Calculated properties

Formula & Symmetry & System & experimental value & Method & Remark & Result \\
\hline
pyrite-type zinc diselenide & Pa$\bar{3}$ & gap: HSE06, wavelength: 589, thickness: 500 & - & r2SCAN & - & calculated Kane energy E$_P$ of the lowest direct interband transition 0.00 eV \\
tetragonal SmSbS & P4/nmm & (101) slab & - & r2SCAN & - & surface energy 0.54 J/m^2 \\
beta-NaFeO2-type lithium indium sulfide & - & - & - & strained cells' levels (r2SCAN, without spin-orbit coupling) & - & conduction-band deformation potential 1.8 eV \\
Sr2VCl6 & P21/c & - & - & r2SCAN+U & without scattering by spins & lattice thermal conductivity along the a axis at 300 K from the Boltzmann transport equation with r2SCAN+U 0.81 W/m-K; b-axis κ$_L$ at 300 K from the phonon BTE with r2SCAN+U 1.14 W/m-K; lattice thermal conductivity along the c axis at 300 K (BTE, r2SCAN+U) 0.85 W/m-K; largest principal value of the r2SCAN+U BTE lattice thermal conductivity tensor at 300 K 1.14 W/m-K; κ$_l$,avg (300 K, isotopically pure, BTE, r²SCAN+U) 0.95 W/m-K \\
BaCaTi2O6 & Amm2 & - & - & HSE06 & - & ΔE$_f$ -3.22 eV atom⁻¹ \\
hexagonal Y$_2$InSe & P6$_3$/mmc & - & - & r2SCAN & - & atomic volume 26.9 Å³/atom \\
SrCaPd & P21/c & - & - & r2SCAN, from the optical spectrum & - & plasma frequency of the conduction electrons 2.59 eV \\
monoclinic molybdenum oxytrifluoride & P2$_1$/c & (100) slab & - & r2SCAN & - & surface energy 0.06 J/m^2 \\
TiGeSi & Cmcm & - & - & r2SCAN & - & mass per unit volume 5.42 g/cm3; energy relative to competing phases 83 meV/atom; cohesive energy (E$_{coh}$) 4.86 eV atom⁻¹; Fermi-level density of states 0.28 per eV per atom \\
triclinic Ni$_7$PdGe$_8$ & P$\bar{1}$ & - & - & r2SCAN & - & mass per unit volume 8.34 g/cm3; energy relative to competing phases 13 meV/atom; cohesive energy (E$_{coh}$) 4.50 eV atom⁻¹; Fermi-level density of states 0.30 per eV per atom \\
WPd2 & Immm & (015) surface & - & PBEsol & - & WF 5.09 eV \\
cubic Ca$_4$Ir$_6$O$_{19}$ & I23 & - & - & r2SCAN & - & volume-normalized absorption cross-section of a small spherical particle in water, averaged over λ = 400–700 nm 15.9 μm² per μm³ \\
tetragonal Sc$_2$CoZn & P4/mmm & - & - & r2SCAN & - & largest atom-resolved magnetic moment 1.38 μB; μ$_{0M}$ 0.00 T; absolute spin polarisation at the Fermi level 0.00 %; FM stabilisation energy against the most favourable competing order -12 meV per magnetic atom \\
CaV2(AsO4)2F2 & C2 & - & - & r2SCAN+U & - & ΔE$_f$ -2.37 eV atom⁻¹ \\
orthorhombic SrNiAs$_2$ & Cmcm & - & - & r2SCAN & - & spin polarization P of the electric current (P < 0 for minority spin) 0.00 %; min. plasma freq. over all directions 2.27 eV; intraband plasma frequency maximised over crystal directions 4.73 eV; product of bulk resistivity and electron mean free path 21.0 10⁻¹⁶ Ω m²; ρλ figure of merit along the optimum axis 15.0 10⁻¹⁶ Ω m²; resistivity scaling figure of merit ρ$_0$ × λ (worst axis) 51.4 10⁻¹⁶ Ω m² \\
tetragonal CaLa$_2$Bi$_2$ & P4/mbm & - & - & r2SCAN & - & atomic volume 34.3 Å³/atom \\
Rb2Te2 & P-62m & (11-22) surface & - & r2SCAN+D3 & - & surface energy 0.29 J/m^2 \\
monoclinic Ca$_4$Al$_2$Si$_2$O$_{11}$ & Cc & temperature: 300 & - & Boltzmann equation in the hybrid HSE06 & - & average κ$_L$ at 300 K (HSE06, BTE) 2.31 W/m-K; HSE06-BTE phonon thermal conductivity at 300 K, minimised over all directions 2.04 W/m-K; lattice thermal conductivity anisotropy ratio κ$_{max}$/κ$_{min}$ at 300 K (BTE, HSE06) 1.25; HSE06 average phonon linewidth-to-frequency ratio at 300 K 4.0 %; κ$_C$/(κ$_P$ + κ$_C$) at 300 K (phonon BTE, HSE06) 49.40 % \\
orthorhombic BaYCu$_{10}$ & Pmmm & - & - & r2SCAN & - & net magnetic moment μ 0.00 Bohr magnetons per atom \\
hexagonal scandium oxysulfide & P6$_3$/mmc & - & - & HSE06 & - & largest principal value of the lattice thermal conductivity tensor at 300 K (HSE06, phonon BTE) 16.40 W/m-K \\
GaAl2N3 & Cm & - & - & r2SCAN & - & bulk modulus B$_0$ 206 GPa \\
orthorhombic CaYSi$_2$ & Amm2 & - & - & r2SCAN, from the optical spectrum & - & plasma frequency of the conduction electrons 3.26 eV \\
monoclinic Pb$_3$MoO$_6$ & C2/c & - & - & a photodiode's simulation (drift-diffusion, with HSE06's gap and AMSET on r2SCAN's bands) & for evenly absorbed light, since the calculation absorbs none & photodiode 3 dB bandwidth 1.95 GHz; saturation photocurrent per unit area 2539.1 A/cm² \\
monoclinic K$_3$FeO$_3$ & C2/m & - & - & r2SCAN & without scattering by spins & aa component of the lattice thermal conductivity tensor at 300 K (BTE with r2SCAN force constants) 1.68 W/m-K; κ$_{ph}$(300 K) parallel to b from the Peierls–Boltzmann equation at the r²SCAN level 1.10 W/m-K; lattice contribution to the c-axis thermal conductivity at 300 K from Boltzmann transport theory at the r2SCAN level 1.24 W/m-K; isotopically pure average lattice thermal conductivity at 300 K (r2SCAN, BTE) 1.36 W/m-K; lattice contribution to the thermal conductivity at 300 K, maximized over direction (Boltzmann equation, r2SCAN functional) 1.73 W/m-K \\
monoclinic Ca$_2$Cu$_3$Si$_5$ & Pm & - & - & r2SCAN & - & atomic volume 16.4 Å³/atom \\
Cu2SiS3 & Cmc21 & - & - & B3LYP & without LO-TO splitting & top zone-centre optical mode 545 1/cm \\
cubic ordered Mg$_{0.125}$Cd$_{0.875}$Te & F$\bar{4}$3m & - & - & r2SCAN+rVV10 & - & mass per unit volume 5.52 g/cm3; energy relative to competing phases 1 meV/atom; cohesive energy (E$_{coh}$) 2.53 eV atom⁻¹ \\
tetragonal Cu$_2$MgSiSe$_4$ & I$\bar{4}$2m & - & Cu2MgSiSe4 (Pmn21): volume 21.98 Å³/atom (293 K, diffraction) & r2SCAN, at 300 K with vibrations & - & mean atomic volume at T = 300 K (r²SCAN, lattice vibrations included) 22.14 Å³/atom \\
monoclinic Mg$_2$Ge$_3$O$_8$ & C2/m & - & - & HSE06 & - & optical dielectric constant 3.18; lowest zone-center optical phonon frequency 179 1/cm; highest zone-centre phonon wavenumber with the longitudinal-optical (LO) correction 793 1/cm \\
tetradymite-type Sb$_2$Te$_2$Se & - & - & - & optB88-vdW & - & ΔE$_f$ -0.18 eV atom⁻¹ \\
monoclinic ordered HfSe$_{1.5}$S$_{1.5}$ & Pm & - & - & r2SCAN+rVV10 & - & mass per unit volume 6.39 g/cm3; energy relative to competing phases 63 meV/atom; cohesive energy (E$_{coh}$) 5.09 eV atom⁻¹ \\
rhombohedral V$_5$Al$_2$C$_3$ & R$\bar{3}$m & - & - & isotropic Eliashberg theory in r2SCAN & - & T$_c$ (isotropic Migdal–Eliashberg) 0.0 K \\